DFT results

* arsenic triiodide [R$\bar{3}$]: r2SCAN-L a-axis lattice constant 7.337 angstrom, length of lattice vector c 21.616 angstrom; vs observed: a = 7.19, c = 21.36 Å (trigonal, D0_5 type)
* scandium aluminate perovskite: PBE+D3 cell volume per atom 9.3 Å³/atom; vs observed: volume = 9.30 Å³/atom (293 K, diffraction)
* TbMnO3 [Pnma]: HSE06 E$_{f}$ -2.85 eV/atom
* KCN [Pmmn]: PBEsol a-axis lattice constant 4.157 angstrom, length of lattice vector c 5.269 angstrom; vs observed: a = 4.192 Å (5 K, neutron powder diffraction, on the paper's own axes)
* molybdenum [Im$\bar{3}$m]: vdW-DF3-opt2 compression modulus 273 GPa; vs observed: bulk modulus = 261.2 GPa (bcc, polycrystal, 298 K)
* potassium hexaboride [Pm$\bar{3}$m], on the r2SCAN structure: HSE06 theoretical energy band gap 0.00 eV
* α-germanium selenide: HSEsol static relative permittivity 23.0
* MnAl2O4 spinel [Fd-3m]: AM05 compression modulus 188 GPa; vs observed: bulk modulus = 200 GPa (single crystal, Brillouin scattering)
* rock-salt potassium bromide: vdW-DF2 cell volume per atom 37.3 Å³/atom; vs observed: volume = 35.94 Å³/atom (diffraction)
* KBaB$_{5}$O$_{9}$ [P2$_{1}$/c]: rev-vdW-DF2 a-axis lattice constant 6.703 angstrom, unit-cell edge length b 14.497 angstrom, length of lattice vector c 8.412 angstrom, beta 104.67 deg
* cubic silicon diphosphide: rev-vdW-DF2 cell volume per atom 15.8 Å³/atom; vs observed: volume = 15.28 Å³/atom (diffraction)
* α-MgH2 [P42/mnm]: PET-MAD (a learned potential that was trained on r2SCAN), at its own relaxed structure and not DFT's E$_{f}$ -0.27 eV/atom; vs observed: formation enthalpy = -75.3 kJ/mol (rutile)